Calculated properties

PET-OMat-S (machine-learned potential) gives BeHg4Se3S2 [Imm2, orthorhombic] (at 4 GPa) a cell volume per atom of 24.4 Å³/atom.
DFT-PBEsol gives CaPtSb2 [P4/nmm] a cell volume per atom of 23.6 Å³/atom.
DFT-r2SCAN predicts that RuCo2IrRh2Al6 [Pmm2] (Pmm2 order with 17% unlike pairs) has a cell volume per atom of 12.7 Å³/atom.
DFT-r2SCAN predicts that NbW4CrN6 [P-6m2, hexagonal] (spin-restricted) has a cell volume per atom of 10.0 Å³/atom.
DFT-PBEsol predicts that Hf4ZrAg5 [P4/mmm, tetragonal] has a cell volume per atom of 18.8 Å³/atom.
In the lab, Mg (P63/mmc) shows a volume of 23.24 Å³/atom (diffraction). r2SCAN+rVV10 predicts that Mg [I4/mmm] has a cell volume per atom of 22.3 Å³/atom.
In experiments on BaMoO4 (I41/a), the volume is 16.67 Å³/atom (298 K, diffraction). PET-OMat-S (machine-learned potential) gives scheelite-type BaMoO4 [I41/a] a cell volume per atom of 17.4 Å³/atom.
DFT-HSE06 gives Mn2Fe3Pt2Pd [Pmm2, orthorhombic] (remark: not the ground state) a cell volume per atom of 14.6 Å³/atom.